Calculated properties

As measured, ZrSiS (P4/nmm) has a volume of 16.95 Å³/atom (diffraction). Within r²SCAN, ZrSiS [No. 129] is found to have a volume of 17.1 Å^3/atom.